* Zn3SSe2 (I-4m2), -3% uniaxial strain along [001]: GGA-PBEsol (remark: without LO-TO splitting) highest Γ-point phonon frequency 294 cm-1
* ordered In0.5Sc0.5N (P3m1): MACE-MPA-0 (machine-learned potential) C44 53.40 GPa
* LiAu2N (P4/mmm): LDA theoretical bandgap 0.00 eV
* ZnSiO3 (Cm): HSE06+D3(BJ) theoretical bandgap 2.83 eV
* BaPbZr2O6 (Cm), ε_biax = -2.25% in the (100) plane, all other strains zero: mBJ theoretical bandgap 4.40 eV
* NiHfF6 (Fm-3m): GGA-PBE net magnetization 0.25 μ_B/atom
* ordered W0.5Mo0.5SSe (Pm): HSE06@PBE theoretical bandgap 1.32 eV [measured: W0.5Mo0.5SSe (alloy, P63/mmc): optical gap = 1.74 eV (nanostructure, UV-Vis absorbance)]
* ReNiGe (F-43m): rSCAN (remark: doubtful) atomic volume 15.0 A^3/atom